Crystal; Symmetry; System; Functional; Remark; Result; measured
YLiO2; R-3m; -; RPA@r²SCAN; -; formation energy from the elements -3.11 eV atom⁻¹; -
Mo2Si3C5; R3m; +2% biaxial strain in the (0001) plane, other dimensions held; r2SCAN; -; calculated E_gap 0.00 eV; -
Ti₆Al₃C₂N; #8; biaxial ε_∥ = +2.4%, (010) plane; LDA; -; density of states within about 0.4 eV of the Fermi energy 0.491 states/eV per atom; -
Si₂N₂O (disilicon dinitride oxide); #9; -; r2SCAN; -; average distance from Si to its 4 nearest neighbors 1.709 Å; -
Sn₂SbAs₅; #42; -; PBEsol; doubtful: the cell and its end members may not have kept one structure; mixing energy relative to SnSb₃ and SnAs₃ in the Pmm2 structure -18.22 meV per atom; -
FrLuO2; P63/mmc; -; HSE03+SOC; without LO-TO splitting; highest Γ-point phonon frequency 473 cm⁻¹; -
LiNbO3-type magnesium titanate; -; -; r2SCAN; -; formation energy from the elements -3.22 eV atom⁻¹; MgTiO3 (R-3): formation enthalpy = -1572 kJ/mol (powder, 298 K, quoted from thermochemical tables)
Be₂RuH₆; #225; -; BLYP; -; harmonic mean of the directional hole effective masses 0.524 m_e; -
Be₅S₄Te; #119; -; r2SCAN; -; volume per atom 15.9 A^3/atom; -
TiOsTl₂; #216; -; SevenNet-l3i5 (machine-learned potential); -; volume per atom 19.7 A^3/atom; -
Ta3Hg; Pm-3n; -; PBEsol; -; bulk modulus B_0 197 GPa; -
Rb₂H₂Te; #15; biaxial ε_∥ = -0.8%, (100) plane; r2SCAN; -; "softest optical mode frequency at q = 0 (negative if unstable) -57.82 cm⁻¹; average high-frequency dielectric constant 3.266; isotropically averaged refractive index n(λ → ∞) 1.807"; -
MoMn₂Al; #225; -; LDA (VWN); -; "density of states within about 0.2 eV of the Fermi energy 1.375 states/eV per atom; ⟨v_F⟩ 1.777 10⁵ m/s; maximum local spin moment 0.000 Bohr magnetons"; -
Hg₆SSe₄Te; #156; -; PBEsol; -; calculated E_gap 0.00 eV; -
Li₂CdI₄; #111; -; PET-OMat-S (machine-learned potential); without LO-TO splitting; highest Γ-point phonon frequency 280 cm⁻¹; -
Cs2PbCl5Br; I4mm; -; PBEsol; doubtful; harmonic mean of the directional hole effective masses 1.282 m_e; -
Pb₂CdSnS₄; #25; -; r2SCAN; -; "lattice parameter along the a axis 4.073 Å; b lattice parameter 5.854 Å; lattice parameter c 8.233 Å; D_calc 6.545 g/cm3; mean nearest-neighbor separation 2.822 Å"; -
AuSnSb; #216; -; HSE06; -; softest optical mode frequency at q = 0 (negative if unstable) 80.38 cm⁻¹; -
YScIn; P4/nmm; -; PBEsol; -; "ab-plane ρ × λ 17.59 10⁻¹⁶ Ω m²; product of resistivity and electron mean free path along the c direction 31.03 10⁻¹⁶ Ω m²; Poisson's ratio (Hill) 0.332"; -
CdZn₃Se₃Te; #156; -; HISS; -; volume per atom 25.5 A^3/atom; -
Ga₂AlN₃; #156; +3% uniaxial strain parallel to [0001]; PET-MAD-S 1.6 (machine-learned potential); -; volume per atom 11.3 A^3/atom; -
Zr₂CuGe; #123; -; HSEsol; without LO-TO splitting; highest Γ-point phonon frequency 271 cm⁻¹; -
BeZnSe₂; #26; -; HSE06; -; volume per atom 19.9 A^3/atom; -
MgPt₃O₆; #65; -; PBEsol; -; Debye temperature derived from elastic moduli 400.3 K; -